Calculated properties

| Compound | Space group | Case | Theory | Remark | Volume per atom [Å3/atom] | observed |
|---|---|---|---|---|---|---|
| BaIrGe3 | I4mm, tetragonal | - | GGA-PBEsol | - | 20.8 | - |
| CsKNaLuF6 | I-4 | - | HSE | - | 17.7 | - |
| Ca2NiPtGa | Imm2, orthorhombic | under 3 GPa | GGA-PBEsol | - | 19.0 | - |
| BeCdZn2S4 | Amm2 | - | r²SCAN | - | 19.6 | - |
| Sc2PbSnO6 | R3, rhombohedral | - | optB88-vdW | - | 13.2 | - |
| CoNi2Fe3 | C2/m, monoclinic | - | SevenNet-0 (machine-learned potential) | - | 11.3 | - |
| HgGaAlSe4 | I-4, tetragonal | - | r²SCAN | - | 26.1 | - |
| Sn2GaO | R3m, rhombohedral | - | MACE-MPA-0 (machine-learned potential) | - | 21.4 | - |
| ordered PbSe0.25Te0.75 | P4/mmm, tetragonal | biaxial ε∥ = +1.5%, (110) plane | r²SCAN | - | 34.6 | - |
| SrPdCuGe2 | I-4m2, tetragonal | under 12 GPa | r²SCAN | - | 17.2 | - |
| CaMg3As2N6 | P1, triclinic | - | GGA-PBEsol | - | 12.7 | - |
| elemental silicon-III | - | under 1.5 GPa | PET-MAD-S 1.6 (machine-learned potential) | - | 18.0 | Si (Ia-3) at ambient pressure: volume 18.26 Å³/atom (diffraction) |
| PtAu3 | C2/m | -2.4% biaxial strain in the (001) plane | GGA-PBEsol | - | 16.3 | - |
| ordered Rb0.5Li0.5Cl | P4/nmm, tetragonal | uniaxial strain ∥ [001]: +0.8% | r²SCAN | - | 26.2 | - |
| BaPdGa | P-6m2 | - | r²SCAN | - | 27.3 | - |
| CsPdBr3 | C2/m | +4.5% biaxial strain in the (100) plane | r2SCAN+D3(BJ)-ATM | - | 37.7 | - |
| Zr2GaC | P63/mmc, hexagonal | - | rev-vdW-DF2 | - | 16.9 | - |
| TiMoPtAl3 | Amm2, orthorhombic | - | r2SCAN+SOC | - | 15.0 | - |
| Cs2KMoBr3F3 | Fmm2, orthorhombic | - | HSE | - | 29.4 | - |
| Sr2ZrTiO6 | C2/m, monoclinic | - | rMS-RPBEl | - | 13.3 | - |
| LaYGaSi | Amm2 | - | LDA | - | 23.4 | - |
| KNaHgTe2 | I-4m2 | - | PET-OMat-S (machine-learned potential) | - | 34.8 | - |
| CaAs2O6 | C2/m, monoclinic | - | LDA | - | 13.9 | - |
| HgGa2Se4 | P-42m | - | r²SCAN | - | 26.2 | - |
| LiS2 | P21/c, monoclinic | - | WC | - | 19.1 | - |
| ZnNi2Sb | Fm-3m, cubic | - | optB88-vdW | - | 14.3 | - |
| Al5Sb3Se3 | Pmm2, orthorhombic | - | LDA | - | 27.4 | - |
| LaGa6Si | P4/mmm, tetragonal | - | BEEF-vdW | - | 20.6 | - |
| NbTiGe | I4/mmm, tetragonal | - | HSE12s | - | 16.2 | - |
| yttrium hexaboride (YB6) | Pm-3m, cubic | - | GGA-PBEsol | - | 9.7 | - |
| MgCdMn4Te6 | P3m1 | - | r²SCAN | not the ground state | 33.0 | - |
| Zr2N | P42/mnm, tetragonal | - | r²SCAN | - | 16.1 | - |